1. ordered Mg₀.₂₅Zn₀.₇₅O (Cmcm), neutral O vacancy (site 2 of 2), 32-atom cell: HSE06 theoretical largest E_g near the Fermi energy 3.131 eV, theoretical HOMO-LUMO energy gap ΔE_HL 3.131 eV [measured: Mg0.25Zn0.75O (alloy, P63mc): band gap 3.83 eV (film, optical absorption)]
2. AuCu₂In₄(100) (C2/m), 3.6 Å film: HISS electronic DOS in a window of about ±0.2 eV centered on the Fermi energy 0.449 states/eV per atom
3. Ir₅Ta(100) (Cmmm), 3.9 Å film: MS0 electronic DOS in a window of about ±0.2 eV centered on the Fermi energy 1.461 states/eV per atom
4. Ni5GeAs2 (Immm), (001) surface, 11.2 Å film: r2SCAN WF 5.05 eV
5. CuPdTa₁₀ (P1̄): r²SCAN+SOC electronic DOS in a window of about ±0.4 eV centered on the Fermi energy 0.796 states/eV per atom, energy relative to the composition-weighted average of Ta₅Cu and Ta₅Pd in their C2/m forms 5.370 meV/atom
6. RuCu3Al4 (P4/mmm), In substituting for Al, 1 in 16: r²SCAN+D3(BJ)-ATM electronic DOS in a window of about ±0.4 eV centered on the Fermi energy 0.326 states/eV per atom
7. Mg₅MnPt₆ (Immm): HSE06 magnetic moment per atom 0.39 μ_B/atom
8. I₂PSbSr₄ (P2/m): PET-MAD-S 1.6 (machine-learned potential) Voigt–Reuss–Hill shear modulus 16.68 GPa, modulus of elasticity (Hill average) 41.44 GPa, ν_VRH 0.242, longitudinal wave velocity of the polycrystalline aggregate 3.413 km/s, transverse elastic wave velocity in the polycrystal 1.990 km/s, Debye temperature Θ_D from the average sound velocity 196.7 K
9. Ga₂OSc₆ (Fm3̄m), neutral N interstitial, 36-atom cell: r2SCAN electronic DOS in a window of about ±0.4 eV centered on the Fermi energy 0.867 states/eV per atom
10. Fe₂InNb (Fm3̄m): r2SCAN electronic DOS in a window of about ±0.4 eV centered on the Fermi energy 0.362 states/eV per atom
11. AgCo₂(101̄1) (P3̄m1), 8.9 Å film: EAM (force field) specific surface energy 1.28 J m-2
12. Au₄Ga₃La₂Si (P4̄m2), neutral N interstitial, 30-atom cell, from the pure elements: PBEsol formation energy -0.10 eV
13. CNSn₂Zr₄ (P3̄m1): r²SCAN+rVV10+SOC theoretical band gap 0.00 eV
14. Hf2S3Se (P21/m), sheet, 2 layers: HISS theoretical band gap 2.01 eV
15. CHf₂Zn (P2₁/m), neutral Hf self-interstitial, 32-atom cell: r2SCAN electronic DOS in a window of about ±0.4 eV centered on the Fermi energy 0.352 states/eV per atom
16. GaInO₆Sc₂ (R3), neutral Sc vacancy (site 2 of 2), 40-atom cell: r2SCAN mean outward relaxation of the nearest neighbours around the defect 0.180 Å, largest atomic shift in the host crystal 0.259 Å
17. MnNi₅(010) (Cmmm), 15.7 Å film: PBEsol electronic DOS in a window of about ±0.2 eV centered on the Fermi energy 1.438 states/eV per atom, spin polarization near the Fermi level -11.10 %, largest atomic spin magnetic moment 3.037 μ_B
18. Co₄TaZr (F4̄3m), Al-for-Co substitution, 1 in 16: PBEsol+DMFT maximum dynamically screened moment of a d shell in the paramagnetic state 0.279 μ_B, largest instantaneous d-shell moment m_inst 1.497 μ_B
19. Al₄AsBiP₂ (I4̄): PET-MAD-S 1.6 (machine-learned potential) Voigt–Reuss–Hill shear modulus 38.40 GPa, modulus of elasticity (Hill average) 96.25 GPa, highest zone-center phonon frequency of the computed cell 411.2 cm-1, energy relative to the composition-weighted average of Al₂PBi and Al₂PAs in their I4̄2d forms 28.21 meV/atom, ν_VRH 0.253, longitudinal wave velocity of the polycrystalline aggregate 5.400 km/s
20. CdMg₂O₃ (Cc): HISS theoretical minimum direct band gap 4.109 eV
21. K₂PbSe₄Sn₂ (C2/m), Ge-for-Sn substitution, 1 in 12: HSE06 theoretical largest E_g near the Fermi energy 1.110 eV, theoretical HOMO-LUMO energy gap ΔE_HL 1.110 eV
22. AgAlMg₂S₄ (I4̄2m): HSE06 lattice constant a 5.726 Å, lattice parameter c 10.76 Å
23. MgNi₄P₂(112̄0) (R3̄m), 5.6 Å film: SOGGA electronic DOS in a window of about ±0.2 eV centered on the Fermi energy 0.595 states/eV per atom
24. Al₂MgSe₄ (I4̄2m), Sb-for-Se substitution, 1 in 20: HSE06 ΔE_sub 2.52 eV
25. Sr4Ca3 (I4/mmm), (101) surface, 9.1 Å film: r²SCAN+SOC WF 2.60 eV
26. Hf₃N₈TaZr₄ (R3̄m), Sc-for-Zr substitution (site 1 of 2), 1 in 8: r2SCAN electronic DOS in a window of about ±0.4 eV centered on the Fermi energy 0.312 states/eV per atom
27. HfTi2Al4 (I4/mmm), Pb substituting for Al, 1 in 16: r2SCAN ΔE_sub 1.10 eV
28. Co₂PrSi₂(100) (I4/mmm), 3.9 Å film: PBEsol WF 4.04 eV
29. Mn3Ga4 (R-3m), (0001) surface, 6.5 Å film: PBEsol magnetic moment per atom 1.10 μ_B/atom
30. Ni₅Se₂Sn (I4/mmm): rVV10 cell volume per atom 16.0 Å³/atom
31. F₂H₄HfK₂ (Amm2): PBEsol (remark: doubtful) electron effective mass 1.87 m_e
32. Si₆TaVW(110) (Fmm2), 7.9 Å film: LDA WF 4.96 eV